First-principles data

DFT (PBEsol) predicts that SnHf₃O₈ [Pmm2] (uniaxially strained by +1% along [100]) has a calculated Eg^dir of 2.503 eV. DFT (PBE) predicts that Zr₃Si₅C₄Ge₄ [Pm] has a DOS near EF (about ±0.4 eV) of 0.309 states/eV per atom. SevenNet-0 (machine-learned potential) gives InScO3 [P3m1] a lowest q = 0 optical phonon frequency ν_opt (minus sign if imaginary) of 115.6 cm⁻¹. DFT (r2SCAN) predicts that SnTe2 [Fd-3m] (remark: without LO-TO splitting) has a highest-frequency Γ mode without LO–TO splitting of 169 cm⁻¹. PET-OMat-S (machine-learned potential) predicts that AlGaInSb₃ [Imm2] (+1% (100) biaxial strain) has a V/N of 33 Å³ per atom. DFT (PBE) predicts that half-Heusler PtTiGe (+0.8% (001) biaxial strain) (remark: doubtful) has a conduction-band effective mass of 0.55 m₀. SevenNet-0 (machine-learned potential) predicts that TaHfIn₂Si₂ [P-3m1] has a c11 of 111.5 GPa, a c12 of 171.5 GPa, a c13 of 92.90 GPa, a c33 of 201.9 GPa and a c44 of 0.09 GPa. DFT (PBEsol) predicts that zirconium monosilicide (ZrSi) [Cmmm] has a V/N of 17 Å³ per atom. When ZrSi (Cmcm) is measured, the volume is 17.49 Å³/atom (diffraction). DFT (PBE) predicts that InSb [Immm] has a DOS at the Fermi level of 0.422 states/eV per atom, a mean Fermi velocity ⟨vF⟩ of 11.56 10⁵ m/s and an energy difference ΔE with respect to the zincblende phase of 128.8 meV atom⁻¹. SevenNet-0 (machine-learned potential) gives Ti₃Zr₂HfN₆ [P3m1] a lowest q = 0 optical phonon frequency ν_opt (minus sign if imaginary) of 76.59 cm⁻¹. DFT (PBE) gives D019 Fe3Sn [P63/mmc] (spins alternating (0001) planes) a DOS near EF (about ±0.2 eV) of 0.944 states/eV per atom, a largest local magnetic moment (spin contribution) of 2.157 μB and an energy relative to the ferromagnetically initialized state of 174.4 meV per Fe atom. Measurements on Fe3Sn (P63/mmc) find an ordered moment of 2.2 μB (for Fe, saturation magnetisation). DFT (PBE) predicts that cubic lead zirconate [Pm-3m] has a mass density of 7.848 g/cm^3, an a of 4.185 Å and a ⟨d⟩ from the Zr site to its 6 NNs of 2.092 Å. As measured, it has a density of 7.9826 g/cm³ (cubic perovskite, 520 K, X-ray density from lattice constant) and a = 4.15 Å (cubic, 573 K). PBE+D3(BJ) predicts that Mo₂W₂S₅Se₃ [P3m1] (+3% (0001) biaxial strain) has a V/N of 19 Å³ per atom. DFT (LDA) gives Pd5Co3Ni2 [Cmmm] a DOS at the Fermi level of 1.448 states/eV per atom, a spin polarization ratio near the Fermi energy of -77.66 % and a largest local magnetic moment (spin contribution) of 1.917 μB. DFT (PBEsol) gives Co5Ni [P2/m] (+0.75% biaxial strain in the (001) plane) a maximum distance from Co to its first-shell neighbors of 2.475 Å and an εzz (z normal to the (001) plane) of -0.406 %. PBE+D3 gives PbSrAsI [Pmm2] a V/N of 46 Å³ per atom. revPBE+D3(BJ) gives copper indium oxide (CuInO₂) [P4mm] (at 12 GPa) a DOS near EF (about ±0.2 eV) of 0.236 states/eV per atom and a mean Fermi velocity ⟨vF⟩ of 6.594 10⁵ m/s. DFT (PBEsol) gives CdZnSn2O6 [R3] a V/N of 12 Å³ per atom. DFT (PBE) gives YSc2InN4 [Pmm2] (+1.6% biaxial strain in the (001) plane) a maximum distance from In to its first-shell neighbors of 2.438 Å and an εzz (z normal to the (001) plane) of -0.807 %. rev-vdW-DF2 gives Na6Cl5Br [Cmmm] (-1.5% biaxial strain in the (010) plane, other dimensions held) a calculated bandgap of 4.8 eV. rSCAN predicts that HgI [F-43m] has a DOS near EF (about ±0.2 eV) of 0.810 states/eV per atom and a mean Fermi velocity ⟨vF⟩ of 3.663 10⁵ m/s. DFT (PBEsol) predicts that NiMgF₄ [Cmmm] has a formation enthalpy of -2.6 eV atom⁻¹. r2SCAN+rVV10 gives ScB₇N₈ [Imm2] a DOS near EF (about ±0.4 eV) of 0.104 states/eV per atom. DFT (PBEsol) gives CdZnTeSe [R3m] (+2.4% shear strain between [1-100] and [0001]) a mh* (harmonic average over directions) of 0.161 m₀, an E_strain of 0.800 meV atom⁻¹ and a shear stress of 0.388 GPa. DFT (PBEsol) predicts that a 2D sheet of WVS₂Se₂ (using the NbWS₂Se₂ cell parameters) has an average nearest-neighbor distance of 2.410 Å, a thickness between the outermost atoms of 3.087 Å and a ⟨d⟩ from the V site to its 6 NNs of 2.428 Å. AM05 gives Al₂FeLaO₆ [Fm-3m] (remark: not the ground state; doubtful) a DOS near EF (about ±0.2 eV) of 0.227 states/eV per atom and a spin polarization ratio near the Fermi energy of -60.31 %. DFT (PBEsol) predicts that ZnHgMgSe₃ [P3m1] (using the MgHgZnS₃ cell parameters) has an average nearest-neighbor distance of 2.585 Å and a ⟨d⟩ from the Se site to its 6 NNs of 2.620 Å. rSCAN gives aluminum vanadate (AlVO₄) [Cmmm] a calculated Eg^dir of 0.447 eV. rev-vdW-DF2 predicts that SnZnS₂ [P-6m2] (at 0.5 GPa) has a V/N of 27 Å³ per atom. PBE+D3(BJ) predicts that tetradymite-type Sb₂SeTe₂ [R-3m] (-0.75% (0001) biaxial strain) has a calculated bandgap of 0.0 eV. When unstrained Sb2SeTe2 (R-3m) is measured, the band gap is 0.34 eV (296 K, optical transmission). SevenNet-0 (machine-learned potential) predicts that HfTe [P-6m2] has a V/N of 23 Å³ per atom. DFT (PBEsol) predicts that CuAu-ordered GaP₀.₅As₀.₅ has a c33 of 121.1 GPa, a c44 of 60.65 GPa, a Poisson's ratio (Voigt–Reuss–Hill average) of 0.241, a Vickers hardness predicted by an empirical model of 7.250 GPa, a vL (polycrystal) of 5.432 km/s and a polycrystalline shear wave velocity of 3.171 km/s.